Simulation summary

Compound  Symmetry  System  Method  Remark  Result  measured
PbSnSi2Ge4  Fmm2, no. 42  -1.5% (001) biaxial strain  LDA  -  DOS within ~0.2 eV of E_F 0.025 states/eV per atom; energy relative to the unstrained structure 4.189 meV per atom; average in-plane normal stress (+ tensile, − compressive) -1.875 GPa  -
CsCl-type ZnY  -  -  WC  -  DOS within ~0.2 eV of E_F 1.145 states/eV per atom; average band velocity magnitude at E_F 2.898 10⁵ m/s  -
Bi3Sb  Cm, no. 8  ε_[100] = +1.5%, uniaxial  WC  doubtful  DOS within ~0.2 eV of E_F 0.100 states/eV per atom  -
NiLaBN  P4/nmm, no. 129  +1.5% (100) biaxial strain  PBE  -  DOS within ~0.2 eV of E_F 0.456 states/eV per atom; energy relative to the unstrained structure 3.511 meV per atom; average in-plane normal stress (+ tensile, − compressive) 2.986 GPa  -
SnGa2Ti2Ge  P4mm, no. 99  -  r2SCAN+rVV10  -  DOS within ~0.2 eV of E_F 0.585 states/eV per atom  -
NiBiSe3  C2/m, no. 12  P = 4.5 GPa  r2SCAN+rVV10  -  DOS within ~0.2 eV of E_F 0.360 states/eV per atom  -
Au3Pd2Cu2Al2  P3m1  -0.75% uniaxial strain along [0001]  PBE  -  DOS within ~0.2 eV of E_F 0.345 states/eV per atom  -
AlAuSSe  Pmn2_1, no. 31  -  PBE  -  DOS within ~0.2 eV of E_F 0.192 states/eV per atom  -
ordered AlP0.5Sb0.5  P4/mmm, no. 123  P = 1.5 GPa  PBE  -  DOS within ~0.2 eV of E_F 0.517 states/eV per atom  -
NaNbO2  P3m1  -  optB88-vdW  -  DOS within ~0.2 eV of E_F 0.515 states/eV per atom  -
GaAuSc  P6_3mc, no. 186  -  LAK  -  DOS within ~0.2 eV of E_F 0.472 states/eV per atom  -
WSiC2  P6_3mc, no. 186  -1.2% (10-10) biaxial strain  PBEsol  -  DOS within ~0.2 eV of E_F 0.455 states/eV per atom  -
SnPbCu2S5  P3m1, no. 156  -  rSCAN  -  DOS within ~0.2 eV of E_F 0.682 states/eV per atom  -
ordered W0.5Mo0.5N  Pmm2, no. 25  -  LDA  -  DOS within ~0.2 eV of E_F 0.497 states/eV per atom; average band velocity magnitude at E_F 5.747 10⁵ m/s  -
Cu2AgNi  P2_1/m, no. 11  -  LDA  -  DOS within ~0.2 eV of E_F 0.520 states/eV per atom  -
D0a Ni3Mo  -  +2.25% shear deformation between [010] and [001]  LDA  -  DOS within ~0.2 eV of E_F 0.778 states/eV per atom  -
ReWS3Se  P3m1, no. 156  -  LDA  -  DOS within ~0.2 eV of E_F 0.558 states/eV per atom; spin polarisation near the Fermi level 4.39 %; largest single-site spin moment (m_max) 0.286 Bohr magnetons  -
Cu2NiCoTi4  P4mm, no. 99  -  PBEsol  -  DOS within ~0.2 eV of E_F 0.922 states/eV per atom; spin polarisation near the Fermi level -17.93 %; largest single-site spin moment (m_max) 0.961 Bohr magnetons  -
SnTiSSe3  -  isolated sheet  LDA  -  DOS within ~0.2 eV of E_F 0.201 states/eV per atom  -
cobalt  Fm-3m, no. 225  -  PBE  -  DOS within ~0.2 eV of E_F 1.188 states/eV per atom; average band velocity magnitude at E_F 3.697 10⁵ m/s; spin polarisation near the Fermi level -74.44 %; modulus of rigidity (Hill average) 101.3 GPa; Young's modulus E in the Hill approximation 262.0 GPa; elastic modulus C11 291.9 GPa  Young's modulus 199.7 GPa (β (fcc), 298 K), C11 225 GPa (298 K); Co (hcp (A3), P63/mmc): shear modulus 79.92 GPa
bcc cesium  -  uniaxial ε_[001] = -2.4%, ε_⊥ = 0  optB88-vdW  -  DOS within ~0.2 eV of E_F 1.304 states/eV per atom; average band velocity magnitude at E_F 5.413 10⁵ m/s  -
B2 AuLu  -  -  PBEsol  -  DOS within ~0.2 eV of E_F 0.482 states/eV per atom; average band velocity magnitude at E_F 7.204 10⁵ m/s  -
Ti4GaC2Bi  P-6m2  -  r2SCAN  -  DOS within ~0.2 eV of E_F 0.445 states/eV per atom  -
manganese selenide  P6_3/mmc, no. 194  P = 8 GPa  r2SCAN  not the ground state  DOS within ~0.2 eV of E_F 0.266 states/eV per atom; average band velocity magnitude at E_F 3.574 10⁵ m/s; spin polarisation near the Fermi level 0.37 %; largest single-site spin moment (m_max) 4.417 Bohr magnetons  -